DFT results

Calculations on GeS in P3m1 (-1% biaxial strain in the (0001) plane) with r2SCAN+rVV10 yield a softest optical mode frequency at q = 0 (negative if unstable) of 249.8 cm-1.
Calculations on hafnon (HfO4Si) (under biaxial strain of -1% in the (100) plane) with r2SCAN yield a softest optical mode frequency at q = 0 (negative if unstable) of 131.7 cm-1, an orientation-averaged phonon thermal conductivity at 300 K of 22.03 W/mK, a lattice thermal conductivity perpendicular to the c axis at 300 K of 21.66 W/mK, a c-axis component of the lattice thermal conductivity tensor at 300 K of 22.78 W/mK and a Tr(κL)/3 at 300 K with zero isotopic mass variance of 22.18 W/mK. As measured, unstrained HfO4Si (I41/amd) has a thermal conductivity of 11 W/(m K) (polycrystal, 295 K) and a thermal conductivity of 13.3 W/(m K) (polycrystal, 97.6% dense, 303 K, laser flash and hot disk).
Calculations on Pb2SiGe3 in P3m1 with PBEsol yield a softest optical mode frequency at q = 0 (negative if unstable) of 27.57 cm-1.
With r2SCAN, we obtain for Rb3KO2 in P-4m2 a softest optical mode frequency at q = 0 (negative if unstable) of 41.23 cm-1.
Calculations on L12 Ir3Ta in Pm-3m (at 6 GPa) with HSE06 yield a softest optical mode frequency at q = 0 (negative if unstable) of 135.0 cm-1.
Calculations on Al3Bi2P in P3m1 with PBEsol (remark: metallic, and in good metals electrons carry most of the heat; the lattice part leaves out scattering by electrons, so may be too high) yield a softest optical mode frequency at q = 0 (negative if unstable) of 29.73 cm-1, an orientation-averaged phonon thermal conductivity at 300 K of 9.116 W/mK, a lattice thermal conductivity perpendicular to the c axis at 300 K of 9.773 W/mK, a c-axis component of the lattice thermal conductivity tensor at 300 K of 7.802 W/mK and a Tr(κL)/3 at 300 K with zero isotopic mass variance of 9.116 W/mK.
With rigid-ion Morse (force field), we obtain for paraelectric Al2BaO4 (under uniaxial strain of -0.75% in the [1-100] direction) a softest optical mode frequency at q = 0 (negative if unstable) of 53.44 cm-1.
Calculations on CuMoTiZr in F-43m with PET-MAD-S 1.6 (machine-learned potential) yield a softest optical mode frequency at q = 0 (negative if unstable) of 164.4 cm-1.
With optB88-vdW, we obtain for ordered Zr0.5Ti0.5SeTe in P3m1 a softest optical mode frequency at q = 0 (negative if unstable) of 17.74 cm-1.
With r2SCAN+D3(BJ), we obtain for LaHBrI in R3m a softest optical mode frequency at q = 0 (negative if unstable) of 81.22 cm-1.
Calculations on HfRuZnZr in I4/mmm with HISS yield a softest optical mode frequency at q = 0 (negative if unstable) of 101.3 cm-1.
With optPBE-vdW, we obtain for AlGeO3 in P-31m a softest optical mode frequency at q = 0 (negative if unstable) of 191.1 cm-1.